First-principles data

intermetallic Ta$_3$Mo$_4$Cr (110) (P4/mmm, No. 123) (film thickness 8.9 Å) was studied in r²SCAN, where its work function equals 4.62 eV.
Within PBEsol+DMFT, La$_4$PdPt$_3$Ge$_4$N$_4$ (I-42m, No. 121) is found to have a largest lasting moment of a d shell in the paramagnet of 0.023 μB, a largest instantaneous moment of a d shell of 0.752 μB and a mass enhancement of the quasiparticles of 1.004.
Within HSE06, intermetallic Ti$_5$In (010) (Amm2, No. 38) (film thickness 4.4 Å) is found to have a calculated band gap of 0.00 eV.
The (10-10) surface of CaCuBi (P63mc) (11.9 Å film) was studied in HSE06 (remark: doubtful), where its calculated smallest direct gap equals 0.295 eV.
InMnVF$_6$ (indium manganese vanadium fluoride) (P312, No. 149) was studied in mBEEF, where its largest spin moment on one atom equals 4.629 μB.
Within r²SCAN, a neutral Ge-on-Sn antisite in SnGe9Si2 (P-4m2) (48-atom cell, from the pure elements) is found to have a formation energy of -0.26 eV.
Within LDA, the (100) surface of CeTiGe (P4/nmm) (10.0 Å film) is found to have a density of states within about 0.2 eV of the Fermi level of 3.499 states/eV per atom and a largest spin moment on one atom of 0.012 μB.
Within N12, intermetallic WMoRuNi (Pmmm, No. 47) is found to have a density of states within about 0.4 eV of the Fermi level of 0.681 states/eV per atom.
Within LDA, a neutral interstitial H atom (H$_{\mathrm{i}}$) in intermetallic Sr$_3$Ag$_2$In$_9$ (C2/m, No. 12) (28-atom supercell, elemental reference states) (remark: doubtful: it includes the strain energy of another functional's geometry) is found to have a formation energy of 0.00 eV.
A (001) film of Ni4S (about 10 Å thick, with Cu for the outermost Ni) was studied in PBEsol, where its calculated band gap equals 0.00 eV.
Within r²SCAN, intermetallic LiPd$_2$ (Fd-3m, No. 227) is found to have a lattice constant a of 7.341 Å.
Within PBEsol, Sn replacing Au (SnAu) in AuCu I (sublattice concentration 1/16) (remark: doubtful: two programs disagree under PBEsol) is found to have a substitution energy of 0.18 eV.
Within HSE06, intermetallic Mg$_3$TiRh$_4$ (10-10) (R-3m, No. 166) (film thickness 5.0 Å) is found to have a density of states within about 0.2 eV of the Fermi level of 0.376 states/eV per atom.
Within r²SCAN, the (100) face of BaMoFeP$_2$ (barium molybdenum iron phosphide) (I-4m2, No. 119) (film thickness 5.8 Å) is found to have a work function of 3.55 eV.
A neutral S vacancy (VS) (site 3 of 6) in MoReS$_3$Se (Cm, No. 8) (simulation box of 24 atoms) was studied in HISS, where its density of states within about 0.4 eV of the Fermi level equals 0.261 states/eV per atom.
Neutral interstitial In (In$_{\mathrm{i}}$) in In$_2$Ga$_2$BAs$_5$ (Cm, No. 8) (simulation box of 50 atoms) was studied in PBEsol+D3 (remark: doubtful), where its net spin moment of the cell equals 0.332 μB and its largest spin moment on one atom equals 0.023 μB.
intermetallic Ba$_2$SrAg (11-20) (R3m, No. 160) (film thickness 9.0 Å) was studied in HISS, where its density of states within about 0.2 eV of the Fermi level equals 1.185 states/eV per atom.
Ca$_2$LaYGa$_4$Ge$_4$ (C2/m, No. 12) was studied in MACE-MPA-0 (machine-learned potential), where its shear modulus (Hill average) equals 36.89 GPa, its Young's modulus (Hill average) equals 90.92 GPa, its highest zone-centre vibration of the computed cell equals 214.9 cm⁻¹, its Poisson's ratio (Hill average) equals 0.232, its longitudinal speed of sound in a polycrystal equals 4.472 km/s and its transverse speed of sound in a polycrystal equals 2.641 km/s.
Within LDA, Cr replacing Si (CrSi) (site 1 of 2) in keatite (SiO$_2$) (sublattice concentration 1/12) (remark: doubtful: it includes the strain energy of another functional's geometry) is found to have a substitution energy of 4.51 eV.
Within PBEsol, Hf$_2$WTiO$_8$ (hafnium tungsten titanium oxide) (Immm, No. 71) is found to have a formation energy of -2.92 eV per atom.
A neutral Rb vacancy (VRb) in Rb$_2$RhF$_6$ (rubidium rhodium fluoride) (P-3m1, No. 164) (27-atom supercell, elemental reference states) was studied in PBEsol, where its formation energy equals 4.92 eV.
TiMo6Al (C2/m) was studied in r2SCAN+rVV10, where its density of states within about 0.4 eV of the Fermi level equals 0.691 states/eV per atom.
Within r²SCAN, Mg$_4$Pb$_4$TeS$_3$Se$_4$ (P1, No. 1) is found to have a volume of 24.6 Å³ per atom.
La$_2$Al$_4$SnSi$_3$ (lanthanum aluminum tin silicide) (Amm2, No. 38) was studied in PET-OMat-S (machine-learned potential) (remark: doubtful: it relaxed to a cell whose proportions differ from the given one's by over 8%), where its formation energy equals -0.34 eV per atom.
intermetallic WRu$_6$Al$_5$ (Cmmm, No. 65) was studied in r²SCAN, where its density of states within about 0.4 eV of the Fermi level equals 0.489 states/eV per atom.
Within r2SCAN0, Zn replacing Ca (ZnCa) in brownmillerite Ca$_2$Al$_2$O$_5$ (sublattice concentration 1/8) is found to have a calculated widest gap near the Fermi level of 6.212 eV and a calculated gap between filled and empty levels of 6.212 eV.
P replacing S (PS) (2-fold site) in a sheet of Sn$_2$S$_3$ (tin sulfide) (sublattice concentration 1/18) was studied in r²SCAN, where its lattice constant a equals 3.714 Å, its lattice constant b equals 10.66 Å, its height between the outermost atoms equals 3.796 Å, its mean distance from the doped site to its 2 nearest neighbours equals 2.633 Å and its change in area per atom equals 0.055 %.
CaSnO$_3$ (calcium tin oxide) (R-3, No. 148) was studied in r2SCAN+rVV10, where its calculated widest gap near the Fermi level equals 3.794 eV and its calculated gap between filled and empty levels equals 3.794 eV. Experimentally, it has a band gap of 4.4 eV (powder, optical absorption).
BaAu2InSn (I-4m2) was studied in HSEsol, where its calculated band gap equals 0.00 eV.
intermetallic Fe$_5$Co$_3$ (100) (I4/mmm, No. 139) (film thickness 7.9 Å) was studied in WC, where its net magnetic moment equals 2.35 μB per atom.
Within MACE-MPA-0 (machine-learned potential), Sb substituting for Al in Pt3Al (P4/mbm) (1 in 8) is found to have a substitution energy of 2.08 eV.
The (100) face of Na$_4$GaI$_5$ (sodium gallium iodide) (C2/m, No. 12) (film thickness 6.6 Å) was studied in HISS, where its ionization potential equals 5.79 eV.